rSCAN gives In<sub>3</sub>AlSb<sub>2</sub>As<sub>2</sub> [C2] (remark: doubtful: it includes the strain energy of another functional's geometry) a heat of formation of -0.34 eV per atom. DFT (PBEsol) predicts that Li7NbO6 [R3] has a heat of formation of -2.23 eV per atom. DFT (r2SCAN) gives Ag<sub>2</sub>MnTlF<sub>7</sub> [Imma] a magnetization M of 0.00 μB per atom. In the lab, unstrained BaTiO3 (P4mm) shows a volume of 12.81 Å³/atom (298 K, diffraction). rigid-ion Morse (force field) gives tetragonal BaTiO3 [P4mm] (-1.2% biaxial strain in the (001) plane) (remark: doubtful) a V/N of 12.7 A^3/atom. rev-vdW-DF2 predicts that W<sub>3</sub>MoTe<sub>8</sub> [P-6m2] has an a of 3.535 Å, a c-axis length of 28.21 Å, a volumetric mass density of 9.075 g/cm³, an average nearest-neighbour interatomic distance of 2.735 Å, a minimum first-shell distance around W of 2.737 Å and a longest W–X distance (X = first-shell neighbor) of 2.737 Å. DFT (PBE) gives Si3P4 [P63/m] a volumetric mass density of 2.268 g/cm³, an average nearest-neighbour interatomic distance of 2.255 Å, an a of 9.786 Å, a c-axis length of 3.676 Å and a mean distance d<sub>avg</sub> of the 3 nearest atoms from the P site of 2.258 Å. DFT (PBE) gives KSbSe<sub>2</sub> [P2/c] a minimum first-shell distance around Sb of 2.605 Å and a longest Sb–X distance (X = first-shell neighbor) of 2.946 Å. DFT (PBE) gives M'-type YTaO<sub>4</sub> ([010] axis strained uniaxially by -1%) (remark: doubtful: the k-points may have missed a band edge, or a crossing of bands) an electron effective mass m* of 1.80 mₑ. DFT (PBEsol) predicts that SrFe<sub>2</sub>ZrO<sub>6</sub> [R32] (remark: doubtful: it includes the strain energy of another functional's geometry) has a heat of formation of -2.15 eV per atom. DFT (PBEsol) predicts that LiTaF<sub>3</sub> [P6<sub>3</sub>/mmc] has a compression modulus of 54 GPa. DFT (PBE) gives Hf2SiGe [Pmmm] (on the lattice of Ti2SiGe) a density of states within about 0.2 eV of the Fermi energy of 0.346 states/eV per atom. MS2 gives NbN [Fm-3m] (remark: doubtful: it includes the strain energy of another functional's geometry) an energy difference ΔE with respect to the P63/mmc phase of 174.8 meV per atom. PBEsol+D3(BJ) gives MgCdPI [P3m1] (+1% biaxial strain in the (0001) plane, other dimensions held) a strain energy per atom of 2.174 meV per atom and a half-trace of the in-plane stress tensor (compression negative) of 1.195 GPa. DFT (PBEsol) gives MgSiSb<sub>2</sub>O<sub>8</sub> [Amm2] a V/N of 12.6 A^3/atom. DFT (PBEsol) gives spinel LiTi<sub>2</sub>O<sub>4</sub> (biaxially strained by -0.75% in the (001) plane) a theoretical energy band gap of 0.00 eV. As measured, unstrained GeO2 (hexagonal, quartz type, P3121) has a band gap of 6.6 eV. HSE06@PBE predicts that α-quartz GeO<sub>2</sub> (biaxially strained by +2.4% in the (0001) plane) has a theoretical energy band gap of 5.22 eV. DFT (PBEsol) gives TiNb<sub>2</sub>N<sub>3</sub> [P4/mmm] (cell parameters taken from HfNb<sub>2</sub>N<sub>3</sub>) a density of states within about 0.4 eV of the Fermi energy of 0.505 states/eV per atom. DFT (LDA) gives LiPF<sub>6</sub> [R-3] a theoretical minimum direct band gap of 8.165 eV. hybrid DFT (HSE06) gives SrZnRuO<sub>4</sub> [I4mm] a theoretical energy band gap of 0.00 eV. GFN1-xTB (tight binding) predicts that B<sub>3</sub>InP<sub>4</sub> [P-4m2] (remark: without LO-TO splitting) has an ω<sub>max</sub>(Γ) of 707 cm-1. Experiment gives LuTe (Fm-3m) a volume of 26.48 Å³/atom (diffraction). PBE+D3(BJ) predicts that LuTe [P-6m2] has a V/N of 26.8 A^3/atom. As measured, ZnTe (F-43m) has a band gap of 2.26 eV (bulk). PBE0 predicts that zinc-blende ZnTe has a theoretical energy band gap of 2.73 eV. In experiments on unstrained MoN (P63mc), the volume is 10.01 Å³/atom (diffraction). DFT (PBEsol) gives WC-type MoN [P-6m2] (biaxially strained by +1.5% in the (0001) plane) a V/N of 10.1 A^3/atom. DFT (PBEsol) gives Cd<sub>4</sub>HgSe<sub>5</sub> [P3m1] a heat of formation of -0.48 eV per atom. DFT (PBE) gives NiMoP<sub>2</sub> [P6<sub>3</sub>/mmc] (remark: without LO-TO splitting) an ω<sub>max</sub>(Γ) of 382 cm-1. DFT (LDA) gives ReSeO<sub>6</sub> [P6/mmm] (at 3 gigapascals) a V/N of 13.7 A^3/atom. HSE06@PBE gives CdMgS<sub>2</sub> [R3m] ((0001) biaxial strain, ε<sub>∥</sub> = +1.5%, ε<sub>⊥</sub> = 0) a theoretical minimum direct band gap of 2.680 eV. DFT (PBE) gives Ti<sub>2</sub>RuFeO<sub>6</sub> [R3] a spin polarization near the Fermi level of -97.36 % and a largest local spin magnetic moment μ<sub>spin</sub> of 3.509 μB. Experiment gives Y3MnAu5 (R-3) a volume of 20.97 Å³/atom (293 K, diffraction). DFT (PBE) predicts that Y3MnAu5 [R-3] has a V/N of 21.4 A^3/atom. hybrid DFT (HSE06) predicts that a freestanding sheet of GeSnI<sub>4</sub> has a theoretical minimum direct band gap of 3.033 eV. HSE06@PBE predicts that alpha-Ge<sub>3</sub>N<sub>4</sub> has a theoretical minimum direct band gap of 3.763 eV. DFT (PBEsol) gives Ca<sub>2</sub>InVO<sub>6</sub> [P4/mmm] a density of states within about 0.2 eV of the Fermi energy of 0.073 states/eV per atom.